Calculated properties

Ba2YTaO6 (space group P4/mmm), -2% uniaxial strain along [110]
functional: DFT (PBEsol)
atomic volume: 14.8 A^3/atom

orthorhombic LaCsSi₄ (space group Pmmm)
functional: DFT (PBEsol)
atomic volume: 27.1 A^3/atom

Hf3TiN2 (space group Cc)
functional: DFT (PBE)
atomic volume: 14.7 A^3/atom

rhombohedral Al₇Au₃Lu (space group R3̄c), -1% uniaxial strain along [11-20]
functional: DFT (PBE)
atomic volume: 17.9 A^3/atom
measured: unstrained Al7Au3Lu (R-3c): volume = 17.52 Å³/atom (diffraction)

beta-Ge₃N₄, started as P63/m
functional: PET-OMat-S (machine-learned potential)
atomic volume: 12.7 A^3/atom

α-IrNa₂O₃, -4.5% biaxial strain in the (001) plane
functional: DFT (PBE)
atomic volume: 11.1 A^3/atom

tetragonal Al₄CuRh (space group P4/mmm), at 6 GPa
functional: DFT (PBEsol)
atomic volume: 15.6 A^3/atom

theta-Ni₂Si
functional: DFT (PBEsol)
atomic volume: 10.6 A^3/atom
measured: volume = 10.22 Å³/atom (diffraction)

YSc2N3 (space group P-3m1)
functional: DFT (PBEsol)
atomic volume: 12.2 A^3/atom

face-centered cubic Ni
functional: r2SCAN meta-GGA
atomic volume: 10.5 A^3/atom
measured: volume = 10.94 Å³/atom (diffraction)

rhombohedral Pb₂Cs₂Br₃Cl₃ (space group R3̄m), +2% biaxial strain in the (0001) plane
functional: PBEsol+D3(BJ)
atomic volume: 36.8 A^3/atom

Heusler AlRu₂Ta
functional: DFT (PBE)
atomic volume: 14.7 A^3/atom

TiNbC2 (space group Imma)
functional: PET-OMat-S (machine-learned potential)
atomic volume: 10.8 A^3/atom

tetragonal MoWO₆ (space group P4mm), +2% biaxial strain in the (001) plane
functional: DFT (PBEsol)
atomic volume: 14.3 A^3/atom

Sn2CSiO8 (space group C2), +1% biaxial strain in the (100) plane
functional: PET-OMat-S (machine-learned potential)
atomic volume: 14.4 A^3/atom

Si-I
functional: DFT (PBE)
atomic volume: 20.8 A^3/atom
measured: volume = 20.02 Å³/atom (298 K, diffraction)

FeNiSe2 (space group P-3m1)
functional: MACE-MPA-0 (machine-learned potential)
atomic volume: 15.8 A^3/atom

BaCaPb2O6 (space group P4/mmm)
functional: DFT (PBEsol)
atomic volume: 15.5 A^3/atom

trigonal Al₂Ta₃Ti₃C₄ (space group P3m1)
functional: MACE-MPA-0 (machine-learned potential)
atomic volume: 12.9 A^3/atom

KNaTa2O6 (space group P4/mmm)
functional: DFT (PBEsol)
atomic volume: 12.5 A^3/atom

hexagonal In₂CdGeO₆ (space group P6̄m2), at 2.5 GPa
functional: MACE-MPA-0 (machine-learned potential)
atomic volume: 13.4 A^3/atom

monoclinic Y₂GeSiO₇ (space group C2/m), -2% uniaxial strain along [100]
functional: DFT (PBEsol)
atomic volume: 13.4 A^3/atom

hexagonal BP (space group P6̄m2), started as P-6m2
functional: GFN1-xTB (tight binding)
atomic volume: 15.9 A^3/atom
measured: BP (F-43m): volume = 11.68 Å³/atom (diffraction)

triclinic ZrHfS₂Se₂ (space group P1), P1 order with 67% unlike pairs
functional: PET-OMAD-S+D3(BJ) (machine-learned potential)
remark: doubtful: it relaxed to a cell whose proportions differ from the given one's by over 8%
atomic volume: 26.2 A^3/atom

trigonal Zn₈S₅Se₃ (space group P3m1), -1% uniaxial strain along [1-100]
functional: PET-OMat-S (machine-learned potential)
atomic volume: 21.4 A^3/atom

HgMnSSe (space group Cm), +4.5% biaxial strain in the (001) plane
functional: DFT (PBEsol)
atomic volume: 25.5 A^3/atom

monoclinic SnGe₄SiN₈ (space group Pm), -2.4% uniaxial strain along [100]
functional: MACE-MPA-0+D3(BJ) (machine-learned potential)
atomic volume: 12.6 A^3/atom

hexagonal PbCaP (space group P6̄m2)
functional: AM05
atomic volume: 26.2 A^3/atom

monoclinic Zn₄CdMgO₆ (space group Cm)
functional: MACE-MPA-0 (machine-learned potential)
atomic volume: 13.0 A^3/atom

trigonal Cd₂SSe (space group P3m1)
functional: DFT (PBEsol)
atomic volume: 26.3 A^3/atom

delta-MoN (space group P6₃mc), +2% uniaxial strain along [0001]
functional: DFT (PBE)
atomic volume: 10.2 A^3/atom
measured: unstrained MoN (P63mc): volume = 10.01 Å³/atom (diffraction)

tetragonal BaTe₃ (space group P4̄2₁m), +2.4% uniaxial strain along [100]
functional: DFT (PBE)
atomic volume: 36.1 A^3/atom